Calculated properties

## SrCaCuGa [Amm2]
PBEsol results
volume per atom: 26.7 Å^3/atom

## ordered SnS<sub>0.75</sub>Se<sub>0.25</sub>Te [P3m1, no. 156]
rVV10 results
volume per atom: 28.5 Å^3/atom

## CdP<sub>2</sub> [Pna2<sub>1</sub>, no. 33]
SevenNet-0 (machine-learned potential) results
volume per atom: 24.1 Å^3/atom
experiment: volume 23.07 Å³/atom (diffraction)

## Pt<sub>2</sub>YLa [Amm2, no. 38], (001) plane strained biaxially by -0.8%
HSE06 results
volume per atom: 23.5 Å^3/atom

## ordered Hf<sub>0.5</sub>Zr<sub>1.5</sub>In [P-3m1, no. 164]
PBEsol results
volume per atom: 21.5 Å^3/atom

## Fe3GaSb2 [P6/mmm]
BEEF-vdW results
volume per atom: 17.3 Å^3/atom

## B1 InAs, (001) plane strained biaxially by -2%
r²SCAN+SOC results
volume per atom: 22.2 Å^3/atom
experiment: unstrained InAs (F-43m): volume 27.79 Å³/atom (diffraction)

## InSiTe<sub>2</sub>S [C2, no. 5], under 1 GPa pressure
HSE06+D3(BJ) results
volume per atom: 25.7 Å^3/atom

## Hf2TiS3Se2Te [Cm]
optB88-vdW results
volume per atom: 24.0 Å^3/atom

## PdCs<sub>2</sub>F<sub>6</sub> [Fm-3m, no. 225]
PBEsol results
volume per atom: 19.9 Å^3/atom
experiment: volume 20.25 Å³/atom (diffraction)

## Ti2HfZn [I4/mmm]
vdW-DF2 results
volume per atom: 18.5 Å^3/atom

## ordered MgSiP<sub>1.5</sub>As<sub>0.5</sub> [C2, no. 5]
r²SCAN results
volume per atom: 21.5 Å^3/atom

## ordered Sc<sub>0.5</sub>In<sub>0.5</sub>Zr<sub>2</sub>N<sub>3</sub> [C2/m, no. 12]
r²SCAN results
volume per atom: 12.1 Å^3/atom

## Lu<sub>2</sub>SbTe [R3m, no. 160]
vdW-DF-cx results
volume per atom: 27.3 Å^3/atom

## Mg<sub>7</sub>BaO<sub>8</sub> [P-6m2, no. 187]
PET-OMat-S (machine-learned potential) results
volume per atom: 11.6 Å^3/atom

## Al<sub>2</sub>In<sub>2</sub>N<sub>3</sub>As [R3m, no. 160]
MS0 results
volume per atom: 15.8 Å^3/atom

## Ca2Rh3Zn [R-3m]
r²SCAN results
volume per atom: 17.6 Å^3/atom

## Ag<sub>2</sub>Sr<sub>2</sub>Se<sub>3</sub> [C2/m, no. 12]
HSE06 results
volume per atom: 26.0 Å^3/atom

## LaCN<sub>2</sub>Br [P2<sub>1</sub>/m, no. 11]
r²SCAN results
volume per atom: 17.0 Å^3/atom

## ZnScMg<sub>2</sub> [P4mm, no. 99]
LDA results
volume per atom: 19.0 Å^3/atom

## Ir<sub>5</sub>Fe [Cmmm, no. 65]
HSE06 results
volume per atom: 13.9 Å^3/atom

## LiRbSe [P4/nmm, no. 129]
PET-OMat-S (machine-learned potential) results
volume per atom: 27.2 Å^3/atom

## PbCs<sub>2</sub>ClBr<sub>5</sub> [I4mm, no. 107]
AM05 results
volume per atom: 35.4 Å^3/atom

## ordered NaBeAs<sub>0.5</sub>P<sub>0.5</sub> [C2/m, no. 12]
HSE06 results
volume per atom: 17.9 Å^3/atom

## Cd2SnO4 [Pbam]
PET-OMat-S (machine-learned potential) results
volume per atom: 13.3 Å^3/atom
experiment: volume 12.51 Å³/atom (diffraction)

## ZnSrTeO<sub>5</sub> [C2/c, no. 15]
r²SCAN results
volume per atom: 13.6 Å^3/atom

## KBiHf2O6 [P4mm]
PBEsol results
volume per atom: 14.1 Å^3/atom

## Ge3Si7 [R3m], +1.5% biaxial strain in the (0001) plane
r²SCAN results
volume per atom: 21.4 Å^3/atom

## RhPt [R-3m, no. 166]
N12 results
volume per atom: 14.4 Å^3/atom

## CdScLaLi [F-43m, no. 216]
LDA results
volume per atom: 23.9 Å^3/atom

## Mg2Cd3S5 [R-3m], +2% biaxial strain in the (10-10) plane
r²SCAN results
volume per atom: 19.8 Å^3/atom

## ZrTiHfS6 [Cm]
optB88-vdW results
volume per atom: 21.2 Å^3/atom